Task: estimate the r2SCAN+rVV10 result for KAgFe2Te4 in P2.
Answer: largest site-resolved magnetic moment 3.32 μ_B, μ_0M_s 0.00 T and energy of the lowest non-ferromagnetic order relative to the ferromagnetic state -279.1 meV per magnetic atom

Q: What does r2SCAN+U give for Na5Fe4O9 in C2/m?
A: The largest site-resolved magnetic moment is 3.98 μ_B, the μ_0M_s is 0.06 T, the abs(P(E_F)) is 100 % and the energy of the lowest non-ferromagnetic order relative to the ferromagnetic state is -26.3 meV per magnetic atom.

Q: What does r2SCAN+rVV10 give for KFeTaN3 in Cc?
A: The largest site-resolved magnetic moment is 3.39 μ_B, the μ_0M_s is 0.00 T and the energy of the lowest non-ferromagnetic order relative to the ferromagnetic state is -244 meV per magnetic atom.

Task: estimate the PBE0 result for Ca2AgCdO4 in C2/m.
Answer: largest site-resolved magnetic moment 0.46 μ_B, μ_0M_s 0.00 T and energy of the lowest non-ferromagnetic order relative to the ferromagnetic state -3 meV per magnetic atom

Task: estimate the r2SCAN+U result for LiV2O5 in Cmc2_1.
Answer: largest site-resolved magnetic moment 0.62 μ_B

Q: What does r2SCAN give for BaCaCoN2 in C2/m?
A: The largest site-resolved magnetic moment is 1.62 μ_B, the μ_0M_s is 0.00 T and the energy of the lowest non-ferromagnetic order relative to the ferromagnetic state is -133 meV per magnetic atom.

Task: estimate the r2SCAN+U result for LiFeO2 (lithium iron dioxide) in P4/mbm.
Answer: largest site-resolved magnetic moment 3.83 μ_B, μ_0M_s 0.00 T and energy of the lowest non-ferromagnetic order relative to the ferromagnetic state -266 meV per magnetic atom
In the lab, LiFeO2 (tetragonal, I41/amd) shows an ordered moment of 4.5 μB (for Fe, 77 K).

Q: What does r2SCAN+U give for Sr2Co2O5 in Cmcm?
A: The largest site-resolved magnetic moment is 2.74 μ_B, the μ_0M_s is 0.00 T and the energy of the lowest non-ferromagnetic order relative to the ferromagnetic state is -262 meV per magnetic atom.
Experimentally, SrCoO2.5 (Ima2) has an ordered moment of 3.12 μB (for Co, give or take 0.13, the larger of two, on the octahedral site, at 10 K, by neutron diffraction, on a powder).

Task: estimate the r2SCAN result for Sr2CoRuO6 in C2/m.
Answer: largest site-resolved magnetic moment 2.83 μ_B and μ_0M_s 0.00 T

Q: What does r2SCAN give for UIrPN in P4/nmm?
A: The largest site-resolved magnetic moment is 1.39 μ_B, the μ_0M_s is 0.00 T, the abs(P(E_F)) is 0.0 % and the energy of the lowest non-ferromagnetic order relative to the ferromagnetic state is -58 meV per magnetic atom.

Task: estimate the r2SCAN+U result for LiMn4O8 in Cm.
Answer: largest site-resolved magnetic moment 3.33 μ_B, μ_0M_s 0.43 T and energy of the lowest non-ferromagnetic order relative to the ferromagnetic state -7 meV per magnetic atom

Q: What does r2SCAN give for LiFeF4 in R-3?
A: The largest site-resolved magnetic moment is 3.99 μ_B, the μ_0M_s is 0.00 T and the energy of the lowest non-ferromagnetic order relative to the ferromagnetic state is -119 meV per magnetic atom.

Task: estimate the r2SCAN+U+rVV10 result for CsCrBrCl2 in I4/mcm.
Answer: largest site-resolved magnetic moment 3.49 μ_B, μ_0M_s 0.34 T and energy of the lowest non-ferromagnetic order relative to the ferromagnetic state 15 meV per magnetic atom

Q: What does r2SCAN+rVV10 give for NaThPo2 in Fm-3m?
A: The largest site-resolved magnetic moment is 0.44 μ_B, the μ_0M_s is 0.09 T, the abs(P(E_F)) is 88 % and the energy of the lowest non-ferromagnetic order relative to the ferromagnetic state is 10 meV per magnetic atom.

Q: What does r2SCAN+U give for Mn4NF5 in Cmmm?
A: The largest site-resolved magnetic moment is 4.25 μ_B, the μ_0M_s is 0.00 T and the energy of the lowest non-ferromagnetic order relative to the ferromagnetic state is -70.5 meV per magnetic atom.

Q: What does PBE give for Ni-diopside (CaNiSi2O6)?
A: The largest site-resolved magnetic moment is 1.60 μ_B, the μ_0M_s is 0.00 T and the energy of the lowest non-ferromagnetic order relative to the ferromagnetic state is -6 meV per magnetic atom.